DFT results

Within GFN1-xTB (tight binding), SnSi7C8 (Cm) is found to have a hole mass (harmonic mean over directions) of 1.166 m_e. Within CHGNet 0.3.0 (machine-learned potential), Al3Ni2Co (P4/mmm) (+1% biaxial strain in the (001) plane) is found to have a volume of 12 Å³ per atom. Nb3V2N5 (I4/mmm) (-1% biaxial strain in the (001) plane) was studied in PBEsol, where its net moment equals 0.2 μB per atom. NiFe2 (C2/m) (+1% biaxial strain in the (001) plane) was studied in PBEsol, where its volume equals 11 Å³ per atom. Cu2SeTe (P-6m2) was studied in PBEsol, where its lowest optical phonon at the zone centre (negative if imaginary) equals 87.28 cm⁻¹. Within r2SCAN, marcasite-type ruthenium diarsenide (Pnnm) is found to have a volume of 17 Å³ per atom. Measurements on it find a volume of 16.61 Å³/atom (diffraction). hexagonal lanthanum(III) bromide (P63/m) (-1.2% biaxial strain in the (0001) plane) was studied in vdW-DF2, where its energy relative to the unstrained cell equals 0.854 meV/atom and its mean in-plane stress, positive in tension equals -0.343 GPa. Within rigid-ion Morse (force field), Zn3MgO4 (Pmc21) (Pmc21 order with 42% unlike pairs) is found to have a volume of 12 Å³ per atom. BiSn5 (R-3m) was studied in r2SCAN, where its calculated band gap equals 0.0 eV. PbMgNi4 (P-6m2) (at 10 GPa) was studied in PBEsol, where its density of states within about 0.2 eV of the Fermi level equals 0.629 states/eV per atom. La2MgO4 (I4/mmm) was studied in r2SCAN, where its hole mass (harmonic mean over directions) equals 2.067 m_e. Within r2SCAN, AlGa2YN4 (R3m) is found to have a mean electron mass of 0.39 electron masses. VTiSi4 (Amm2) (-1.5% uniaxial strain along [001]) was studied in PBE, where its longest distance from Si to its first shell of neighbours equals 3.004 Å and its mean transverse strain equals 0.320 %. Ni3Pt4Fe3Mn2 (Amm2) was studied in rSCAN (remark: doubtful: it includes the strain energy of another functional's geometry), where its energy of formation equals -0.3 eV per atom. Within optB88-vdW, HfTiSr2O6 (P4/mmm) (at 6 GPa) is found to have a volume of 13 Å³ per atom. Within PBEsol, WHfSiGe (Pmmm) is found to have a density of states within about 0.4 eV of the Fermi level of 0.529 states/eV per atom. BaCaHf2O6 (P4/mmm) was studied in r2SCAN (remark: doubtful: it includes the strain energy of another functional's geometry), where its energy of formation equals -3.7 eV per atom. Co8NbTaTi2 (P3m1) was studied in PET-OMat-S (machine-learned potential), where its elastic constant C44 equals 64.82 GPa. Within PBE, TiHfSi2O8 (I-4m2) (+1.2% biaxial strain in the (001) plane) (remark: doubtful) is found to have a mean electron mass of 3.73 electron masses. Within PBEsol, a nanosheet of Bi5SbS9 (+3% biaxial strain in its plane) is found to have an electron affinity of 5.6 eV. orthorhombic palladium monogermanide was studied in optB88-vdW, where its density of states within about 0.2 eV of the Fermi level equals 0.291 states/eV per atom. Within LDA, MgGeO3 (P4mm) is found to have a mean electron mass of 0.24 electron masses. 1T-zirconium diselenide (on the lattice of SnSe2) was studied in LDA, where its elastic constant C44 equals 14.24 GPa and its Poisson's ratio (Hill average) equals 0.195. Within r2SCAN, silicon carbide (SiC) (P-6m2) is found to have a density of states within about 0.2 eV of the Fermi level of 0.266 states/eV per atom and a mean Fermi velocity of 11.32 10⁵ m/s. Ga3InP4 (Cm) (+2.4% biaxial strain in the (100) plane) was studied in PBE, where its energy relative to the unstrained cell equals 12.42 meV/atom and its mean in-plane stress, positive in tension equals 3.539 GPa. O3-type sodium chromium disulfide (R-3m) was studied in r2SCAN (remark: without LO-TO splitting), where its top optical phonon equals 343 cm⁻¹. zirconium trisulfide (ZrS3) (P21/m) was studied in PBE+D3(BJ), where its lowest optical phonon at the zone centre (negative if imaginary) equals 78.95 cm⁻¹. Within LDA, In2CO (P3m1) is found to have a density of states at the Fermi level of 0.188 states/eV per atom and a mean Fermi velocity of 4.686 10⁵ m/s. alumotantite (aluminium tantalate) (+1% uniaxial strain along [010]) was studied in PBE, where its calculated smallest direct gap equals 3.404 eV. Mn2K2RbF7 (I4/mmm) was studied in PBE+U, where its lattice constant a equals 4.279 Å and its lattice constant c equals 21.99 Å. VMoCo2P4 (P-6m2) was studied in PBE, where its density of states within about 0.2 eV of the Fermi level equals 0.433 states/eV per atom. Within optB88-vdW, Zn6SSe3Te2 (P3m1) (remark: without LO-TO splitting) is found to have a top optical phonon of 327 cm⁻¹.